First-principles data

formula & space group & system & theory & remark & heat of formation [eV/atom] & lab value \\
\hline
Cu3Al & Pmmn & - & SevenNet-0 (machine-learned potential) & - & -0.20 & Cu3Al (phase not stated): formation enthalpy = -16.8 kcal/mol (298 K) \\
monoclinic AlGaO3 & C2/m & - & DFT-PBEsol & - & -2.55 & - \\
MoK$_3$Br$_6$ & No. 225 & - & MACE-MPA-0 (machine-learned potential) & - & -1.37 & - \\
Au$_3$Sb & No. 187 & - & PET-OMat-S (machine-learned potential) & - & 0.12 & - \\
ReWS$_2$Se$_2$ & No. 156 & - & rev-vdW-DF2 & - & -0.49 & - \\
Ga$_2$Ag & No. 123 & - & PET-OMat-S (machine-learned potential) & - & -0.01 & - \\
RuMgO$_3$ & No. 62 & - & DFT-PBE & - & -1.62 & - \\
GeSnO$_3$ & No. 38 & - & DFT (r2SCAN) & - & -1.41 & - \\
Zr$_2$BaSrO$_6$ & No. 123 & - & SevenNet-0 (machine-learned potential) & - & -3.25 & - \\
AlInSc$_2$O$_6$ & No. 146 & - & DFT-PBEsol & doubtful: it includes the strain energy of another functional's geometry & -2.95 & - \\
A15 V$_3$Si & No. 223 & - & DFT-PBEsol & - & -0.52 & formation enthalpy = -186 kJ/mol \\
SnZrS$_4$ & - & 2D slab & revPBE & - & -0.93 & - \\
ScYN$_2$ & No. 156 & - & PET-MAD-S 1.6 (machine-learned potential) & - & -2.06 & - \\
Ni$_3$PdSi$_4$ & No. 6 & - & DFT-PBEsol & - & -0.58 & - \\
CrNbCN & No. 156 & - & DFT-PBEsol & - & -0.48 & - \\
InN & F-43m & - & PET-OMAD-S (machine-learned potential) & - & -0.01 & InN (P63mc): formation enthalpy = -4.2 kcal/mol (298 K) \\
TiZrPb$_2$O$_6$ & No. 127 & - & DFT-PBEsol & - & -2.47 & - \\
Co$_3$Ti$_3$GeSi$_2$ & No. 174 & - & DFT (LDA) & - & -0.83 & - \\
GaYO$_3$ & No. 155 & - & MACE-MPA-0 (machine-learned potential) & - & -2.72 & - \\
SnMnNP & No. 156 & - & RPBE & doubtful: it includes the strain energy of another functional's geometry & 0.18 & - \\
TaInS2 & P63/mmc & - & DFT (r2SCAN) & - & -1.01 & - \\
GeSiN$_2$O & No. 1 & P1-type order, 62% pairs of dissimilar atoms & MS2 & doubtful: it includes the strain energy of another functional's geometry & -1.10 & - \\
K5NaTe3 & P-62m & - & DFT-PBE & - & -0.86 & - \\
MoHfN$_2$F$_2$ & No. 115 & - & revPBE & - & -1.61 & - \\